Computed values

At the evGW0 level, Li6Zr2O7 (space group C2/c) shows a calculated band gap of 6.90 eV. According to HSE06, KCuZnHfSe4 (space group Ama2) has a calculated band gap of 2.69 eV. According to r2SCAN, NaHCl2 (space group Pnnm) has an energy of formation of -1.34 eV per atom. According to r2SCAN, PaSb (space group R-3m) has a volume of 30.1 Å³ per atom. According to r2SCAN+rVV10, ordered Sn0.5Ge0.5Te (space group P2_1/m) has a net moment of 0.00 μB per atom. At the r2SCAN+rVV10 level, VO(PO4) (space group P4/n) shows a lattice thermal conductivity in its worst direction at 300 K by the Boltzmann equation in r2SCAN of 3.90 W/(m K), a share of the lattice thermal conductivity that is tunnelling between modes at 300 K by the Boltzmann equation in r2SCAN of 3 %, a mean width of the phonons, as a share of their frequency, in r2SCAN with dispersion forces at 300 K of 1.4 %, a ratio of the lattice thermal conductivity in r2SCAN with dispersion forces at 300 K in the best direction to that in the worst of 3.5, a free path beyond which half of the heat is carried at 300 K by the Boltzmann equation in r2SCAN of 39.0 nm and a mean lattice thermal conductivity with one isotope of each element at 300 K by the Boltzmann equation in r2SCAN of 10.31 W/(m K). According to r2SCAN, Li6Hg (space group R-3) has a density of 3.13 g/cm³, an energy above competing phases of 2 meV/atom, a cohesive energy of 1.58 eV/atom and a states at Fermi level of 0.41 per eV per atom. According to r2SCAN, Rb2AgRhI6 (space group P-3m1) has an electronic permittivity of 4.75. According to HSE06, KBO2 (space group R-3c) has a calculated band gap of 6.11 eV. At the r2SCAN+rVV10 level, M-YTaO4 (space group C2/c) shows a net moment of 0.00 μB per atom. At the r2SCAN level, LiCaAs (space group Pnma) shows a hole mass in the heaviest direction of 0.84 mₑ, a holes' distance to the next band at their edge of 0.08 eV, an electrons' least distance to the next band, among the states near their edge of 0.00 eV, a holes' least distance to the next band, among the states near their edge of 0.02 eV and a mean mass of the heavier carrier of 0.63 mₑ. According to r2SCAN, for the best-conducting or the mean polarisation, SrNiIn2 (space group Cmcm) (remark: above a zero of ε1 at 1.93 eV that is too damped to count) has an energy of the lowest plasmon for the best-conducting or the mean polarisation of 11.41 eV. According to r2SCAN+rVV10, Ag2ZnSnS4 (space group Pna2_1) has an energy of formation of -0.48 eV per atom. According to r2SCAN, InAlO3 (space group R-3) has an energy of formation of -2.52 eV per atom. According to HSE06, BaMg2S3 (space group Cc) has a calculated band gap of 3.67 eV. According to r2SCAN, ordered Mg0.5Zn0.5O2 (space group P2/m) has a density of 4.39 g/cm³, an energy above competing phases of 189 meV/atom and a cohesive energy of 3.78 eV/atom. According to PBEsol, Reuss's bound at 300 K, YZn4Al4P8 (space group P3m1) has a Reuss bulk modulus at 300 K by PBEsol of 81.4 GPa. According to rev-vdW-DF2, HfBr3 (space group P6_3/mcm) has a density of 5.76 g/cm³, an energy above competing phases of 10 meV/atom and a states at Fermi level of 0.47 per eV per atom. According to r2SCAN+rVV10, Ba2ZnH2 (space group I4/mmm) has a largest atomic moment of 0.21 μB, a magnetisation of 0.00 T, a size of the spin polarisation at Fermi level of 0.0 % and a lead of parallel spins over the best other order of -45 meV per magnetic atom. At the r2SCAN level, Nb2B (space group Cmcm) shows a volume of 13.7 Å³ per atom. According to r2SCAN, ThPo (space group Pm-3m) has a phonon-limited resistivity at 300 K along the best direction in r2SCAN of 9.95 μΩ cm, a ratio of the highest to the lowest resistivity by direction in r2SCAN of 1, a phonon-limited resistivity at 77 K by Ziman's formula in r2SCAN of 2.08 μΩ cm, a rise of the phonon-limited resistivity with temperature at 300 K in r2SCAN of 0.343 % per K, a Drude lifetime of the electrons at 300 K in r2SCAN of 29.9 fs and a plasma energy in r2SCAN of 4.06 eV. At the r2SCAN level, CaPtSi3 (space group I4mm) (element: Pt) shows a mean screening shift of Pt 4f7/2 of 0.82 eV. At the r2SCAN, of the electrons alone, at long wavelengths level, Hf(CN2)2 (space group C2/m) shows a refractive index of 2.127 and a birefringence of 0.995. According to Boltzmann equation in PET-MAD, on a structure that the potential relaxed and DFT didn't, H-LaBO3 (temperature: 300) has a share of the lattice thermal conductivity that is tunnelling between modes at 300 K by the Boltzmann equation in a learned potential of 21 %, a share of the heat-carrying phonons' scattering that is by four-phonon collisions at 300 K by the Boltzmann equation in a learned potential of 18 % and a free path beyond which half of the heat is carried at 300 K by the Boltzmann equation in a learned potential of 5.7 nm. At the LDA level, KAlF4 (space group P-62m) shows a net moment of 0.00 μB per atom. According to DD-r2SCANH with spin-orbit coupling, NaIn(CO3)2 (space group R-3) has a calculated band gap of 7.88 eV. According to r2SCAN, NaSr2Rh (space group R-3m) has a net moment of 0.00 μB per atom. According to r2SCAN+rVV10, Sb2O3 (space group C2/c) (no spin) has a volume of 16.1 Å³ per atom. When Sb2O3 (Fd-3m) is measured, the volume is 17.17 Å³/atom (diffraction). At the r2SCAN, of the electrons alone, at long wavelengths level, KBH4 (space group R3m) shows a refractive index of 1.439 and a birefringence of 0.006. Experiment gives KBH4 (cubic, Fm-3m) a refractive index of 1.494 (at 589 nm, 298 K). At the r2SCAN level, SrPtSn (space group Pnma) shows a width of the hyperbolic range of photon energy of 0.00 eV, a chroma C* of 9, a lightness L* of 71, a redness a* of 9, a yellowness b* of 1 and a least plasma energy over polarisations of 2.85 eV. At the an optimally tuned hybrid with spin-orbit coupling level, Cu2Mg2Se3 (space group R-3m) shows a calculated band gap of 2.60 eV. According to r2SCAN, spinel MgRh2O4 (space group Fd-3m) (temperature: 300) has a share of the heat-carrying phonons' scattering that is by four-phonon collisions at 300 K by the Boltzmann equation in r2SCAN of 3 % and a free path beyond which half of the heat is carried at 300 K by the Boltzmann equation in r2SCAN of 206.0 nm.